Simulation summary

rev-vdW-DF2 gives HIrS2 (Pmn21) a B_0 of 48 GPa.
HSE gives TlCu3Se2 (C2/m) ((001) biaxial strain, ε = +3%) a calculated E_g^dir of 1.129 eV, a strain-induced change in total energy of 5.420 meV per atom and an average in-plane normal stress (+ tensile, − compressive) of 1.402 GPa.
M06-SX gives RbAsS3 (Immm) (remark: doubtful) an orientationally averaged effective hole mass (harmonic average) of 1.141 m_0.
GGA-PBEsol gives Mn4P3 (C2/m) an average distance from the P site to its first coordination shell of 2.307 Å.
r²SCAN gives InGa3BBi5 (R3m) a DOS near E_F (about ±0.2 eV) of 0.123 states/eV per atom.
r²SCAN predicts that Pb2SnS2Te (I4/mmm) has an average volume per atom of 28.5 Å^3/atom.
r2SCAN+SOC gives La2Sc2HfZrPt4 (C222) an average volume per atom of 22.9 Å^3/atom.
GLLB-SC gives Rb3KCu2Sb2 (Pm) (-3.6% uniaxial strain along [100]) a conduction-band effective mass of 0.58 m_0.
HSE gives PdS6Br2 (P-1) (uniaxial strain ε = -0.5% along [001]) a calculated E_g of 1.96 eV.
SevenNet-0 (machine-learned potential) predicts that BaNi4O7 (P63/m) has an average volume per atom of 12.6 Å^3/atom.
MACE-MPA-0 (machine-learned potential) gives Rh2Pd2SbAs (P4mm) an E_f of -0.42 eV per atom.
GW (G₀W₀@HSE06) predicts that Cs3Rb2CuSbAs (R3m) has a calculated E_g of 1.90 eV.
MACE-MPA-0 (machine-learned potential) gives In2TiN3 (Cmmm) an average volume per atom of 12.2 Å^3/atom.
HSE predicts that Sc4CdCu2Zn (R-3m) has a calculated E_g of 0.00 eV.
GGA-PBEsol predicts that GeBi2S2Te2 (Pmm2) has an E_f of -0.12 eV per atom.
r²SCAN gives BaSiO3 (P212121) (-3.6% biaxial strain in the (100) plane, other dimensions held) an orientationally averaged effective hole mass (harmonic average) of 6.862 m_0, a strain-induced change in total energy of 20.72 meV per atom and an average in-plane normal stress (+ tensile, − compressive) of -5.819 GPa.
r2SCAN+D3(BJ) predicts that C12H4I4O2S4 (P-1) (under 4.5 GPa) has a cell length a of 6.511 Å, a cell parameter along the b axis of 6.909 Å, a c of 9.352 Å, a theoretical density of 3.693 g cm⁻³, a mean distance to the closest neighbouring atom of 1.421 Å and a shortest H nearest-neighbour distance of 1.076 Å. When C12H4I4O2S4 (P-1) is measured, a = 7.1, b = 7.729, c = 9.751 Å (single crystal, 300 K, synchrotron single-crystal X-ray diffraction, on the paper's own axes).
r2SCAN+rVV10 predicts that LaSn (Pm-3m) has a calculated E_g of 0.00 eV.
rev-vdW-DF2 gives W3In (P4/mmm) an average volume per atom of 17.1 Å^3/atom.
WC gives InGa5Al2P2As6 (Fmm2) a calculated E_g of 0.82 eV.
HSE06+D3 gives ZrTiSe2H2Br2 (R3m) an average volume per atom of 18.0 Å^3/atom.
r²SCAN gives Al5Ga3N8 (C222) (uniaxial strain ε = +0.75% along [100]) a strain-induced change in total energy of 0.709 meV per atom and a uniaxial stress (tension positive) of 3.683 GPa.
r2SCAN+D3(BJ)-ATM predicts that Ti3B2O (C2/m) has a DOS near E_F (about ±0.4 eV) of 0.254 states/eV per atom.
HSE gives La4Pd3Li (Pmm2) a DOS near E_F (about ±0.2 eV) of 0.698 states/eV per atom.
SOGGA gives Al2SbAs (R-3m) a lowest optical phonon frequency at Γ (imaginary shown as negative) of 29.28 cm⁻¹.
GGA-PBEsol predicts that FeCo4Pd (P6/mmm) has an E_Hill of 218.3 GPa, an elastic modulus C11 of 383.7 GPa, an elastic modulus C12 of 161.0 GPa, an elastic modulus C13 of 125.5 GPa, an elastic modulus C33 of 374.1 GPa and an elastic modulus C44 of 47.43 GPa.
r²SCAN predicts that SnPb4S3Se2 (I4/mmm) has a conduction-band effective mass of 0.15 m_0.
r2SCAN-L gives TiAgF6 (Fm-3m) (using the HfAgF6 cell parameters) a calculated E_g of 0.00 eV.
r²SCAN predicts that CSi3 (P-4m2) has a theoretical density of 2.726 g cm⁻³, a mean distance to the closest neighbouring atom of 2.090 Å, a cell length a of 3.450 Å, a c of 9.852 Å and a mean distance d_avg of the 4 nearest atoms from the C site of 1.993 Å.
r²SCAN gives MgGeTeO6 (P312) an isotropic shear modulus μ (Hill approximation) of 80.99 GPa, an E_Hill of 203.8 GPa, an elastic modulus C11 of 336.8 GPa, an elastic modulus C12 of 134.9 GPa and an elastic modulus C13 of 60.51 GPa.
vdW-DF3-opt1 gives Ti2RuNiAs2 (I-42d) a conduction-band effective mass of 1.07 m_0.
GGA-PBEsol gives Cd5SSeTe3 (Cm) an average volume per atom of 30.9 Å^3/atom.